Calculated properties

GeI$_2$, two-dimensional (2D) nanosheet by PBE => ionization potential 5.7 eV
Bi$_2$O$_2$S(101) slab in I4/mmm, 3.7 Å film by PBE => ionization potential 5.2 eV
HfO$_2$(100) slab in Pca2$_1$, 10.4 Å film by PBEsol => ionization potential 7.2 eV
Ga$_3$As$_2$Sb(100) slab in Imm2, 6.2 Å film by PBE0@PBE => ionization potential 5.5 eV
ZrO$_2$(100) slab in P4$_2$/nmc, 9.0 Å film by PW91 => ionization potential 5.0 eV
Zn2Sn2GeO8 in C2/m, (100) surface, 15.6 Å film by PBEsol => ionization potential 7.3 eV
AgO$_4$I(110) slab in I$\bar{4}$2m, 14.7 Å film by HSE06@PBE => ionization potential 8.0 eV
Al$_2$SeS, neutral missing Se atom in a sheet, 36-atom cell by HSE03 (remark: doubtful) => ionization potential 6.0 eV
Bi$_2$O$_2$Se(101) slab in I4/mmm, 3.7 Å film by HSEsol => ionization potential 5.7 eV [experiment: Bi2O2Se (I4/mmm): ionisation energy 5.1 eV (n-type, valence band level)]
PbSnO$_2$ in P4mm, two-dimensional (2D) nanosheet, 2 layers by LDA (remark: doubtful) => ionization potential 3.5 eV
InSbSe$_3$ in R3m, two-dimensional (2D) nanosheet, 1 layer by LDA (remark: doubtful) => ionization potential 5.3 eV
Bi$_2$Sb$_4$Se$_6$Te$_3$, two-dimensional (2D) nanosheet by r2SCAN => ionization potential 5.7 eV
SiGe$_2$N$_4$(010) slab in P2$_1$/m, 7.6 Å film by r2SCAN => ionization potential 6.1 eV
Ge5STe4 in Cm, (010) surface, 8.2 Å film by r2SCAN => ionization potential 4.8 eV
MgZnSe$_2$, thin (11$\bar{2}$0)-oriented layer, about 10 Å thick, with O for the outermost Se by HSE06@PBE => ionization potential 6.1 eV
tetradymite-type Sb$_2$SeTe$_2$, two-dimensional (2D) nanosheet, 3 layers by LDA => ionization potential 4.9 eV
Hf2Zr2Se3S5, sheet by PBE => ionization potential 5.9 eV
CeFeSi in P4/nmm, (100) surface, 4.0 Å film by PBEsol => ionization potential 3.3 eV
HfTiC$_2$(10$\bar{1}$0) slab in R$\bar{3}$m, 3.7 Å film by PBE => ionization potential 3.8 eV
InGaSSe in R3m, two-dimensional (2D) nanosheet, 1 layer by HSE06@PBE (remark: doubtful) => ionization potential 6.9 eV
rocksalt ScN(001) slab in Fm$\bar{3}$m, 13.6 Å film by r2SCAN => ionization potential 3.7 eV
HfSSe in C2/m, two-dimensional (2D) nanosheet, 3 layers by LDA => ionization potential 5.9 eV
hexagonal Li3Sb in P63/mmc, (0001) surface, 16.7 Å film by PBE0@PBE => ionization potential 3.8 eV [experiment: Li3Sb (α, Na3As type, P63/mmc): ionisation energy 3.9 eV (photoemissive threshold)]
GaAlP2 in P3m1, (11-20) surface, 5.8 Å film by PW91 => ionization potential 5.7 eV
Cd2AsCl in P3m1, (11-20) surface, 9.0 Å film by PBE => ionization potential 5.1 eV
InAlO3 in R3c, (11-20) surface, 5.2 Å film by PBEsol => ionization potential 6.5 eV
InGaSTe(100) slab in Pmn2$_1$, 6.1 Å film by LDA => ionization potential 5.0 eV
3R-MoS$_2$, two-dimensional (2D) nanosheet, 1 layer by HSE06@PBE => ionization potential 6.1 eV [experiment: MoS2 (2H monolayer, P63/mmc): ionisation energy 6.02 eV (monolayer, UPS)]
CdO in F-43m, (110) surface, 14.6 Å film by PBE+D3 => ionization potential 5.5 eV
ZrSSe in P3m1, sheet, 5 layers by PBE+D3(BJ) (remark: doubtful) => ionization potential 5.8 eV
GaAl$_2$Sb$_3$(010) slab in Imm2, 6.6 Å film by HSE06@PBE => ionization potential 5.0 eV
Tl$_2$As$_2$TiS$_6$(10$\bar{1}$0) slab in P$\bar{3}$, 11.4 Å film by PBE => ionization potential 4.9 eV